Computed values

[HSE06] KMnO6RuSr (space group F-43m): calculated band gap Eg = 0.87 eV
[r2SCAN] Mn3Zn (space group P4/mmm): shear modulus μ = 57 GPa, elastic modulus = 140 GPa
[r2SCAN] ordered Zr0.5Ti0.5O (space group P-6): density = 6.12 g/cm^3, energy above the convex hull of competing phases = 65 meV atom⁻¹, cohesive energy per atom = 6.82 eV atom⁻¹, DOS at the Fermi level = 0.06 per eV per atom
[r2SCAN] BaIn2Mg2N4 (space group C2/m): V/N = 15.5 A^3/atom
[r2SCAN+D4] BiSb (space group C2/m): V/N = 34.0 A^3/atom
[HSE06] FKMnMoO4 (space group C2/c): V/N = 16.0 A^3/atom
[r2SCAN] Co4InZr (space group F-43m): net magnetic moment μ = 1.09 Bohr magnetons per atom
[r2SCAN] Ag2FO (space group Cmcm): calculated minimum direct energy gap = 0.32 eV
[r2SCAN] Fe4CoB3 (space group Cmcm): maximum local magnetic moment = 2.96 μB, volume magnetization μ0M = 1.73 T, absolute value of the spin polarization at EF = 45 %, energy of the lowest non-ferromagnetic order relative to the ferromagnetic state = 10 meV per magnetic atom
[r2SCAN] In2S6Ti2V (space group P-31m), (0001)-oriented surface: specific surface energy = 0.05 J/m²
[r2SCAN] Co4FeY (space group F-43m): net magnetic moment μ = 1.51 Bohr magnetons per atom
[r2SCAN] Ca2La2O5 (space group C2/m): ΔEf = -3.29 eV atom⁻¹
[PBEsol] O3PbRh (space group Pnma): ΔEf = -0.86 eV atom⁻¹
[r2SCAN] Fe10NdSi2 (space group Immm): ΔEf = -0.15 eV atom⁻¹
[r2SCAN+rVV10] B6OS6 (space group P-3m1): density = 2.58 g/cm^3, energy above the convex hull of competing phases = 12 meV atom⁻¹, cohesive energy per atom = 5.29 eV atom⁻¹
[r2SCAN+rVV10] LiMoAsS (space group R3m): density = 5.44 g/cm^3, energy above the convex hull of competing phases = 64 meV atom⁻¹, cohesive energy per atom = 4.27 eV atom⁻¹
[r2SCAN+rVV10] AgCuF6S (space group P1): net magnetic moment μ = 0.03 Bohr magnetons per atom
[HSE06] GeO4Ru (space group I41md): calculated minimum direct energy gap = 2.16 eV
[DD-r2SCANH with spin-orbit coupling] K2Hg2O2(O2) (space group Cmmm): DD-r2SCANH minimum direct gap minus fundamental gap = 0.00 eV
[G0W0 from r2SCAN, before the exciton] BLiO8Si3 (space group P-1): calculated G0W0 band gap without excitonic effects = 9.43 eV
[r2SCAN+rVV10] tetragonal BiLaOS2, (001)-oriented surface: specific surface energy = 0.29 J/m²
[the RPA on formation and cohesion (on r2SCAN's orbitals)] Ba2Pd3Ge (space group R-3m): ACFDT-RPA formation energy = -0.59 eV atom⁻¹, atomisation energy per atom within the random phase approximation (RPA) = 3.62 eV atom⁻¹
[r2SCAN+U] Mg2Pd3Ti2O12 (space group P-1): ΔEf = -1.93 eV atom⁻¹
[r2SCAN] NbFeGe (space group Pnma), (101) surface: E_vac − EF = 4.20 eV
[PBEsol] Fe3Ni2 (space group C2/m): net magnetic moment μ = 1.76 Bohr magnetons per atom [observed: Fe0.6Ni0.4 (alloy, Fm-3m): saturation moment per atom 1.673 μB (5 K, SQUID magnetometry)]
[r2SCAN+rVV10] Mn3Rh4Ge (space group Im-3m): ΔEf = -0.54 eV atom⁻¹
[r2SCAN] γ-N4Si3 (space group Fd-3m): ΔEf = -1.12 eV atom⁻¹ [observed: formation enthalpy -776 kJ/mol (powder, oxide melt drop solution calorimetry)]
[r2SCAN] LaN4ScSr3 (space group P4mm): V/N = 19.5 A^3/atom
[r2SCAN] Mn3Ti2Zr3 (space group P63/mcm): ΔEf = -0.05 eV atom⁻¹
[r2SCAN+U] Cu8Lu3O16 (space group P-4): maximum local magnetic moment = 0.24 μB, volume magnetization μ0M = 0.00 T, energy of the lowest non-ferromagnetic order relative to the ferromagnetic state = -3 meV per magnetic atom
[r2SCAN+rVV10] Bi2O6ZnZr (space group Pc): net magnetic moment μ = 0.00 Bohr magnetons per atom
[r2SCAN] OsW (space group Pmma), (001)-oriented surface: E_vac − EF = 4.89 eV